Computed values

formula & symmetry & system & functional & average volume per atom [Å3/atom] & experimental value \\
\hline
Al$_{2}$BiSbTi$_{4}$ & Pmm2, no. 25 & (2,2) superlattice & LDA & 17.5 & - \\
Al$_{2}$AsSb & Pca2$_{1}$, no. 29 & (2,2) superlattice & PBE+D3(BJ) & 25.7 & - \\
Ge$_{4}$LaPd$_{4}$Sr & P4/mmm, no. 123 & (1,1) superlattice & r2SCAN & 19.7 & - \\
MoWRu4Co2 & P-6m2 & 2 + 2 superlattice & MACE-MPA-0 (machine-learned potential) & 13.7 & - \\
Co$_{2}$Ge$_{2}$NiPtSi$_{2}$ & P4mm, no. 99 & (2,2) superlattice & PBEsol & 12.6 & - \\
AuLiMg$_{2}$ & R-3m, no. 166 & (4,4) superlattice & PBEsol & 18.0 & - \\
Al$_{3}$As$_{2}$Ga$_{3}$P$_{2}$Sb$_{2}$ & Pc, no. 7 & (2,2) superlattice & PBEsol & 23.9 & - \\
SiTeTh & I4/mmm, no. 139 & - & SevenNet-0 (machine-learned potential) & 26.8 & - \\
CoCrNiSb$_{2}$Ti & R3m, no. 160 & (1,1) superlattice & PBE & 17.5 & - \\
BiNa$_{2}$S$_{3}$SbTe & Cm, no. 8 & (2,2) superlattice & PBE & 26.3 & - \\
AlGaSb$_{2}$ & P3m1, no. 156 & - & PET-OMat-S (machine-learned potential) & 30.1 & - \\
LaLuO$_{8}$Ta$_{2}$ & P-1, no. 2 & (2,2) superlattice & SevenNet-0 (machine-learned potential) & 13.0 & - \\
Al & Fm-3m & - & PBEsol & 16.2 & volume 16.60 Å³/atom (diffraction) \\
GeHfO$_{8}$SiSn & Cmm2, no. 35 & (1,1) superlattice & r2SCAN & 10.4 & - \\
NbW & P4/nmm, no. 129 & (2,2) superlattice & PBE+SOC & 17.0 & - \\
Nb2SSeTe2 & P3m1 & - & rev-vdW-DF2 & 23.8 & - \\
B$_{2}$CdLi & P-3m1, no. 164 & (4,4) superlattice & PBEsol & 12.2 & - \\
Mo$_{2}$S$_{2}$SeTe & P3m1, no. 156 & (2,2) superlattice & PBE+D3(BJ) & 19.3 & - \\
Pd$_{2}$PtSnTe$_{4}$ & P-1, no. 2 & (2,2) superlattice & PBEsol & 24.0 & - \\
Co$_{2}$Fe$_{2}$N & P4/mmm, no. 123 & - & SevenNet-0 (machine-learned potential) & 10.3 & - \\
ZrWN2 & P-6m2 & - & MACE-MPA-0 (machine-learned potential) & 11.1 & - \\
SbAsS2I2 & P21/m & 4 + 4 superlattice & vdW-DF-cx & 27.2 & - \\
CoGe$_{4}$Ni & R-3m, no. 166 & - & PBEsol & 14.8 & - \\
Fe2CoPt3NiRh & Pmm2 & 1 + 1 superlattice & SevenNet-0 (machine-learned potential) & 13.4 & - \\